Simulation summary

crystal	symmetry	case	method	remark	result	experimental value
strontium zirconium nitride (SrZrN2)	R-3m	+1.2% (0001) biaxial strain	r²SCAN0	-	calculated Eg 2.13 eV	-
CrNb2CN2	Immm	-	DFT-LDA	doubtful: it includes the strain energy of another functional's geometry	formation energy per atom -1.05 eV per atom	-
Hf2Mo3VC6	P3m1	on the lattice of Hf2Ta3VC6	DFT (PBEsol)	-	DOS within ~0.4 eV of EF 0.472 states/eV per atom	-
alpha-calcium fluoride	-	uniaxial strain ε = -1.5% along [110]	DFT (PBEsol)	-	strain energy Es 0.925 meV per atom; uniaxial stress (+ tensile, − compressive) -1.490 GPa	-
Ba4Cd2Sb3P	Cm	-	r²SCAN+rVV10	-	electron band mass 0.73 m_0	-
Pb2Sn2SSe3	Pmm2	uniaxial strain ε = +0.75% along [010]	WC	-	atomic volume 27.5 Å3/atom	-
HfPd2Mn	I4/mmm	-	PET-OMat-S (machine-learned potential)	-	bulk modulus 106 GPa	-
ZrNbCN	P21/m	-	OFR2	-	atomic volume 11.6 Å3/atom	-
magnesium gold phosphide (MgAuP)	P4/nmm	-	HSE06 hybrid DFT	-	DOS within ~0.2 eV of EF 0.026 states/eV per atom	-
Li2MgSnSe4	I-4	-	DFT (PBEsol)	-	formation energy per atom -0.92 eV per atom	-
MoV5 intermetallic	Cmmm	-	vdW-DF3-opt2	-	DOS within ~0.2 eV of EF 1.441 states/eV per atom	-
Ba2MnTeO6	Fm-3m	+1.5% (001) biaxial strain	DFT (PBEsol)	not the ground state	max. atomic spin moment ms 4.054 μB; strain energy Es 3.071 meV per atom; ⟨σ∥⟩ (tension positive) 2.528 GPa	unstrained Ba2MnTeO6 (Fm-3m): ordered moment 4.34 μB (for Mn, 2.1 K, neutron powder diffraction)
Mo3TaSe6Te2	P2/m	-	r²SCAN+rVV10	-	formation energy per atom -0.47 eV per atom	-
BaSr3Zn4In4 intermetallic	Pm	-	PET-OMAD-S (machine-learned potential)	-	atomic volume 26.2 Å3/atom	-
post-aragonite strontium carbonate	Pmmn	-	revTPSS	doubtful: it includes the strain energy of another functional's geometry	formation energy per atom -2.20 eV per atom	SrCO3 (Pnma): formation enthalpy -1218.4 kJ/mol (298 K)
Ga4PAs2Sb	I-42m	-	r2SCAN meta-GGA	-	frequency of the lowest Γ-point optical mode (negative values denote imaginary frequencies) 77.87 1/cm; directionally averaged lattice thermal conductivity κL at 300 K 25.75 W/(m K); κL (⊥ c, 300 K) 26.10 W/(m K); c-axis lattice thermal conductivity at 300 K 25.05 W/(m K); average κL at 300 K (isotopically pure) 26.36 W/(m K)	-
tungsten nickel boride (W2NiB2)	Immm	-	PET-OMAD-S (machine-learned potential)	-	atomic volume 10.2 Å3/atom	-
Sc4In3N7	R3m	-1.5% uniaxial strain along [0001]	PET-OMat-S+D3(BJ) (machine-learned potential)	-	strain energy Es 2.645 meV per atom; uniaxial stress (+ tensile, − compressive) -4.733 GPa	-
Ta2Mo intermetallic	P4/mmm	-	PBEsol+DMFT	-	calculated Eg 0.00 eV	-
sodium scandium indium bromide (Na2ScInBr6)	R3	-	r2SCAN meta-GGA	-	static dielectric constant κ 10.7	-
Cu5Sn2 intermetallic	P4/mmm	in the Pt5Sn2 lattice	DFT (PBEsol)	-	DOS within ~0.2 eV of EF 0.349 states/eV per atom	-
K2GaH5	P4/mmm	on the lattice of K2AlH5	HSE06 hybrid DFT	-	calculated lowest direct bandgap 2.572 eV	-
Y2PtAg intermetallic	P4/mmm	-	r2SCAN meta-GGA	-	formation energy per atom -0.84 eV per atom	-
rhombohedral potassium niobium oxide	-	-	LAK	-	atomic volume 13.6 Å3/atom	KNbO3 (P4mm): volume 12.98 Å³/atom (diffraction)